At the MACE-MPA-0 (machine-learned potential) level, monoclinic Na2ZnO2 (#14) shows a V/N of 14 Å³ per atom.
At the DFT-PBE level, marcasite iron(II) disulfide ((001) plane strained biaxially by +1.5%) shows a V/N of 14 Å³ per atom. In the lab, unstrained FeS2 (Pnnm) shows a volume of 13.61 Å³/atom (diffraction).
At the GFN1-xTB (tight binding) level, CuAu-ordered Ga2AsP (#115) ((001) plane strained biaxially by +3%) shows a V/N of 24 Å³ per atom.
According to DFT (LDA), trigonal CaZn2Sb2 (#164) ((0001) plane strained biaxially by +1.5%) has a V/N of 24 Å³ per atom. Experiment gives unstrained CaZn2Sb2 (P-3m1) a volume of 25.50 Å³/atom (diffraction).
According to DFT-PBEsol, orthorhombic barium chloride (#62) has a V/N of 28 Å³ per atom. In experiments on it, the volume is 29.24 Å³/atom (diffraction).
According to PET-MAD-S 1.6 (machine-learned potential), trigonal ScGa4AlN6 (#156) has a V/N of 12 Å³ per atom.
At the SevenNet-0 (machine-learned potential) level, SiC (Pmm2) (remark: doubtful: it relaxed to a cell whose proportions differ from the given one's by over 8%) shows a V/N of 10 Å³ per atom. In the lab, SiC (24-layer polytype, R3m) shows a volume of 10.37 Å³/atom (diffraction).
At the DFT-PBEsol level, cubic lithium tungstate (#227) shows a V/N of 11 Å³ per atom. In experiments on Li2WO4 (C2/c), the volume is 10.36 Å³/atom (diffraction).
According to PET-MAD-S 1.6 (machine-learned potential), orthorhombic dimolybdenum carbide (#60) (+3% uniaxial deformation along [100]) has a V/N of 13 Å³ per atom.
At the DFT-PBEsol level, body-centered cubic silver shows a V/N of 17 Å³ per atom. In experiments on Ag (Fm-3m), the volume is 16.87 Å³/atom (diffraction).
According to PET-OMat-S (machine-learned potential), tetragonal LaRu2P2 (#139) has a V/N of 18 Å³ per atom.
At the SevenNet-l3i5 (machine-learned potential) level, Ti3Mn3Sn2 (P-6m2) shows a V/N of 16 Å³ per atom.